Computed values

| compound | symmetry | case | theory | remark | energy at which optical absorption first reaches 10 per micrometre [eV] | 589 nm reflectivity [%] | index of refraction n for 589 nm light | extinction coefficient at 589 nm | index of refraction n for 193 nm light | extinction coefficient at 193 nm | expt. |
|---|---|---|---|---|---|---|---|---|---|---|---|
| Cu2B2S3Se | Pc | -1.5% uniaxial strain along [100] | HSE06 | - | 3.747 | 23.37 | 2.872 | 0.000 | 2.122 | 1.536 | - |
| SiAsS₃ | C2/m, #12 | - | HSE06 | - | 2.833 | 27.84 | 3.235 | 0.000 | 1.702 | 1.284 | - |
| tellurium dioxide | P4₂/mbc, #135 | - | GAM | - | 3.755 | 16.18 | 2.345 | 0.000 | 1.802 | 1.583 | TeO2 (P41212): refractive index 2.26 (at 633 nm) |
| chalcopyrite AgInSe2 | I-42d | +0.8% uniaxial strain along [001] | HSE06 | - | 2.550 | 21.61 | 2.701 | 0.291 | 2.264 | 1.518 | unstrained AgInSe2 (chalcopyrite, I-42d): refractive index 2.62 (at 10600 nm) |
| ordered Sn₁.₅Si₁.₅N₄ | Pm, #6 | - | TASK | - | 4.259 | 12.73 | 2.109 | 0.000 | 2.183 | 0.571 | - |
| Zr2HfS2Se4 | P3m1 | -1.5% biaxial strain in the (0001) plane | PBEsol0 | - | 2.559 | 30.39 | 3.457 | 0.001 | 2.639 | 1.740 | - |
| Ti₃Si₄C₇ | R3m, #160 | at 3 GPa | HSE06 | - | 1.996 | 36.41 | 3.887 | 0.754 | 2.197 | 1.607 | - |
| Cu₃AgZn₂Si₂Te₈ | C2, #5 | +0.5% biaxial strain in the (010) plane | r²SCAN | - | 1.474 | 29.84 | 3.252 | 0.679 | 1.705 | 2.158 | - |
| ordered ScTa₀.₅Nb₀.₅O₄ | P2, #3 | - | DD-RSH-CAM | - | 6.572 | 12.07 | 2.065 | 0.000 | 2.847 | 0.038 | - |
| SrCuSeF | P4/nmm | +0.75% biaxial strain in the (001) plane | r²SCAN | - | 2.954 | 20.35 | 2.640 | 0.099 | 2.858 | 1.209 | - |
| barium diphosphate | C2/m, #12 | - | r²SCAN | - | 6.808 | 6.156 | 1.660 | 0.000 | 1.952 | 0.070 | - |
| InB₃N₂P₂ | Pmm2, #25 | +1.5% biaxial strain in the (010) plane | HSE06 | - | 1.059 | 32.45 | 3.112 | 1.232 | 2.126 | 0.718 | - |
| PbSe | I4/mmm | - | HSE12 | - | 2.108 | 41.27 | 4.543 | 0.462 | 0.821 | 1.609 | PbSe (Fm-3m): refractive index 4.6 (at 3000 nm) |
| Sn₂MgO₃ | Pmn2₁, #31 | - | LAK | - | 2.126 | 24.64 | 2.895 | 0.443 | 1.676 | 0.934 | - |
| CuHSe | Ama2 | - | B3PW91 | - | 3.089 | 26.13 | 3.091 | 0.040 | 2.295 | 1.462 | - |
| Bi2GeN2O2 | P-3m1 | - | evGW0@r²SCAN | - | 2.867 | 25.30 | 3.021 | 0.093 | 1.963 | 1.852 | - |
| ordered KLi₂Sb₀.₅As₀.₅ | Pmm2, #25 | +0.75% biaxial strain in the (001) plane | GGA-PBEsol | - | 2.101 | 32.54 | 3.588 | 0.475 | 0.803 | 1.453 | - |
| PbFCl-type bismuth oxide bromide | - | -4.5% biaxial strain in the (001) plane | rev-vdW-DF2 | - | 3.555 | 23.20 | 2.859 | 0.000 | 1.705 | 2.233 | BiOBr (layered BiOBr, P4/nmm): refractive index 2.2 (nanostructure, at 1550 nm, in the basal plane, spectral ellipsometry) |
| hexagonal barium fluoride | - | at 8 GPa | r²SCAN | - | 7.955 | 6.337 | 1.673 | 0.000 | 1.843 | 0.000 | BaF2 (Fm-3m) at ambient pressure: refractive index 1.47 (at 800 nm) |
| scandium(III) sulfide | R3̄m, #166 | - | rev-vdW-DF2 | - | 2.268 | 33.52 | 3.746 | 0.124 | 1.578 | 1.507 | - |
| Sr2SH2 | P-3m1 | - | r²SCAN | - | 3.617 | 12.45 | 2.090 | 0.000 | 2.179 | 1.171 | - |
| AgGaSO | C2 | - | B1WC | doubtful: a label or description may not fit the structure that was computed | 3.462 | 18.79 | 2.525 | 0.099 | 2.286 | 1.091 | - |
| SbTeBr | P3m1 | - | r²SCAN | - | 1.846 | 40.45 | 4.329 | 0.822 | 0.761 | 1.695 | - |
| sulphur trioxide | P2₁/c, #14 | - | r²SCAN+D4 | - | 7.178 | 6.658 | 1.696 | 0.000 | 2.010 | 0.001 | - |
| tetragonal perovskite strontium stannate | - | - | revM06 | - | 6.593 | 7.802 | 1.775 | 0.000 | 2.110 | 0.092 | - |
| LaMoN₃ | Ama2, #40 | - | DD-r²SCANH | - | 2.949 | 25.14 | 3.010 | 0.042 | 2.468 | 1.667 | - |
| TiSeS₄ | P2/m, #10 | -3.6% biaxial strain in the (100) plane, other dimensions held | r²SCAN | - | 1.127 | 35.64 | 2.852 | 1.699 | 1.018 | 2.235 | - |
| Ga₇N₃Sb₂As₂ | P1, #1 | - | r²SCAN | - | 1.641 | 40.27 | 4.120 | 1.173 | 1.631 | 2.395 | - |
| CsRb₂ReO₄ | I4̄, #82 | -3.6% uniaxial strain along [110] | GGA-PBEsol | - | 3.316 | 14.37 | 2.203 | 0.179 | 1.853 | 0.499 | - |
| Na₂Se₅ | C2/m, #12 | +1.5% shear strain between [001] and [010] | HSE03 | - | 1.792 | 39.02 | 4.146 | 0.847 | 1.435 | 1.193 | - |
| CuCNSe | P6₃mc, #186 | on the lattice of CuCNS | GGA-PBEsol | - | 2.933 | 22.78 | 2.825 | 0.047 | 1.665 | 0.912 | - |
| ordered BeZnS₀.₅Te₁.₅ | Pmm2, #25 | at 1 GPa | B1WC | - | 3.660 | 21.87 | 2.757 | 0.000 | 2.217 | 2.740 | - |